CaMgN₂Rh₂ in Fmmm was studied in SevenNet-l3i5 (machine-learned potential), where its volume equals 14.5 A^3/atom.

Nb2VB4 in Immm was studied in GGA-PBEsol, where its volume equals 9.7 A^3/atom.

Within GGA-PBEsol, In5P2As3 in Cm is found to have a K0 of 60 GPa.

Within r2SCAN+rVV10, MgCdZn2O4 in Pmm2 is found to have a GH of 33.36 GPa, a Young's modulus (Voigt–Reuss–Hill average) of 92.39 GPa, a Poisson's ratio νH in the Hill approximation of 0.385, a longitudinal sound velocity vl (polycrystalline) of 5.721 km/s and a shear sound speed (polycrystalline) of 2.476 km/s.

Al₃AsPSb in C222 was studied in r²SCAN, where its E_form equals -0.49 eV atom⁻¹.

Within HSE06+D3(BJ), Au₃F₂S in Immm (uniaxial strain ∥ [100]: +2.4%, transverse dimensions constant) is found to have a lowest zone-centre optic mode frequency (negative when imaginary) of -113.1 cm^-1.

Within HSE, La₂MgNTl in P4/mmm is found to have an E_form of -0.79 eV atom⁻¹.

AsGa₂In₄Sb₅ in P3m1 was studied in PET-OMat-S (machine-learned potential), where its volume equals 33.2 A^3/atom.

AsGa₂InN₂ in P3m1 was studied in GGA-PBEsol, where its elastic tensor component C33 equals 211.7 GPa, its elastic tensor component C44 equals 43.96 GPa, its Drude plasma energy ħω_p averaged over directions equals 2.348 eV, its ωp (basal plane) equals 2.717 eV, its c-axis Drude plasma frequency equals 1.336 eV and its direction-averaged ρλ equals 54.17 10⁻¹⁶ Ω m².

Hg5S2Te3 in R3m was studied in HSEsol, where its calculated bandgap equals 0.00 eV.

Zn4S2SeTe in Pm (+1.6% uniaxial strain along [100]) was studied in GGA-PBEsol, where its lowest zone-centre optic mode frequency (negative when imaginary) equals 47.18 cm^-1.

Within r2SCAN+rVV10, PbS₂ in P6₃mc is found to have a volume of 24.2 A^3/atom.

Within r2SCAN-L, PPt₅Ti in P4/mmm is found to have a density of states N(E) averaged over approximately EF ± 0.2 eV of 0.625 states/eV per atom.

AsO₄Sb in I4₁/a was studied in r²SCAN, where its volume equals 12.1 A^3/atom. As measured, AsO4Sb (P21/m) has a volume of 14.65 Å³/atom (diffraction).

Cd₃HgS₃Te in Cm was studied in LDA, where its E_form equals -0.53 eV atom⁻¹.

AsCs₂LiNa₃Sb in Pm was studied in GGA-PBEsol, where its CBM effective mass equals 0.11 m_e.

CuNi₂Pt₂Ru₃ in Fmmm ((001) plane strained biaxially by -1%) was studied in LDA, where its density of states N(E) averaged over approximately EF ± 0.2 eV equals 1.498 states/eV per atom.

Fe3PdO in Pm-3m (on the lattice of Fe3PdN) was studied in GGA-PBEsol, where its density of states N(E) averaged over approximately EF ± 0.2 eV equals 0.818 states/eV per atom, its spin polarization near the Fermi level equals -83.41 % and its maximum spin magnetic moment on a single atom equals 2.391 μ_B.

Within PET-OMAD-S (machine-learned potential), HfWTi2C4 in R3m (on the lattice of TaWTi2C4) (remark: without LO-TO splitting) is found to have a highest optical phonon frequency at Γ of 738 cm^-1.

Br₆F₃LaLuY in Cm was studied in rev-vdW-DF2, where its E_form equals -2.84 eV atom⁻¹.

Within GGA-PBEsol, SbTe₂ in C2/m is found to have a density of states N(E) averaged over approximately EF ± 0.2 eV of 0.428 states/eV per atom.

SiTa in P6̄m2 was studied in r²SCAN, where its density of states N(E) averaged over approximately EF ± 0.2 eV equals 0.371 states/eV per atom and its avg. Fermi velocity vF equals 7.078 10⁵ m/s.

Within GGA-PBEsol, LiTe₂Y in P3m1 is found to have a lowest zone-centre optic mode frequency (negative when imaginary) of 78.50 cm^-1, a one-third of the trace of the high-frequency dielectric tensor of 7.517 and a n_avg (long-wavelength limit, mean over directions) of 2.742.

BeHg2Zn2Te5 in R3m was studied in r2SCAN+D3(BJ)-ATM, where its hole effective mass (harmonic mean over directions) equals 0.172 m_e.

BaCaTe₃Zn in Cmcm was studied in r²SCAN, where its E_form equals -1.51 eV atom⁻¹.

Within LDA, AgCdCuSiTe₄ in I4̄ ((110) plane strained biaxially by +2%) is found to have a strain energy of 6.292 meV/atom and a half-trace of the in-plane stress tensor (compression negative) of 1.809 GPa.

Within LDA, Fe₄Nb₅Pd₂Ti in I4/mmm is found to have a calculated bandgap of 0.00 eV.

AsCoS in Pmn2₁ was studied in TM, where its E_form equals -0.54 eV atom⁻¹.

NTi₃Zn in P6₃/mmc was studied in GGA-PBEsol, where its lowest zone-centre optic mode frequency (negative when imaginary) equals 127.8 cm^-1, its e-ph resistivity at 300 K (I ∥ ab) equals 32.27 uOhm cm, its c-axis electron-phonon resistivity at 300 K equals 13.32 uOhm cm, its EPC constant λ equals 0.139 and its mean free path le of conduction electrons at 300 K equals 11.50 nm.

Cl₄Cs₂F₂Ge in I4/mmm (at 3 GPa) was studied in r²SCAN, where its static dielectric constant equals 5.0.

Within PET-OMAD-S (machine-learned potential), AlN (-2.25% (112̄0) biaxial strain, out-of-plane dimension fixed) is found to have a strain energy of 16.10 meV/atom and a half-trace of the in-plane stress tensor (compression negative) of -11.33 GPa.

Within r2SCAN+D3(BJ)-ATM+SOC, AlCuTe₂ in Pm is found to have a volume of 26.5 A^3/atom.